We ran DFT-HSE06 on LiCuIn2Te4 (space group I-4) and found that its calculated electronic band gap is 1.51 eV. When ZrRu3B2 (space group P6/mmm) is calculated with optB88-vdW, the electronic density of states near the Fermi level (within about 0.2 eV) is 0.836 states/eV per atom. When Ga2AlAs3 (space group Cc) is calculated with DFT-PBEsol, the ΔH_f is -0.35 eV per atom. When Ca2NH (space group P-3m1) (under uniaxial strain of -3% in the [0001] direction, other dimensions fixed) is calculated with DFT-PBEsol, the average nearest-neighbour interatomic distance is 2.427 angstrom, the shortest Ca–neighbor distance in the first coordination shell is 2.364 angstrom and the longest Ca–neighbour distance in the first coordination sphere is 2.617 angstrom. When Ni (space group Fm-3m) is calculated with DFT (LDA), the total magnetic moment per atom is 0.62 μ_B/atom. Measurements on it find a saturation moment per atom of 0.6 μB (bulk value). When Hf4CoIr3Sb4 (space group P-43m) (+3% uniaxial strain along [111]) is calculated with DFT-r2SCAN, the volume per atom is 20.4 A^3/atom. We ran GLLB-SC on an atomically thin sheet of ordered Ge0.5Sn0.5SSe (uniaxial strain ε_xx = -1.2%, x ∥ shortest lattice vector) and found that its m_e* is 0.40 m0. We ran PBE+U on Ba3CdCrO6 (space group R-3c) and found that its highest spin moment of any atom is 2.050 Bohr magnetons. When YSc2In2N5 (space group Cm) (-1% biaxial strain in the (001) plane) is calculated with r²SCAN+rVV10, the reciprocal of the direction-averaged inverse hole effective mass is 0.507 m0. We ran GFN1-xTB (tight binding) on wurtzite Si0.5Ge0.5 (remark: without LO-TO splitting) and found that its top zone-centre optical mode is 333 cm-1. Measurements on Si0.5Ge0.5 (diamond-type random alloy, Fd-3m) find a highest zone-centre phonon of 490 cm⁻¹ (film, 300 K, Raman scattering). When face-centered cubic Ti is calculated with GFN1-xTB (tight binding), the G_VRH is 63.19 GPa, the Young's modulus E in the Hill approximation is 166.9 GPa, the elastic tensor component C11 is 226.2 GPa, the elastic tensor component C12 is 119.4 GPa and the elastic tensor component C44 is 70.69 GPa. Experimentally, Ti (P63/mmc) has a shear modulus of 43.4 GPa (single crystal, Hill average of measured single-crystal constants) and a Young's modulus of 120 GPa (typical value). When ordered KCl0.5Br0.5 (space group R-3m) is calculated with r²SCAN+D3(BJ), the volume per atom is 32.6 A^3/atom.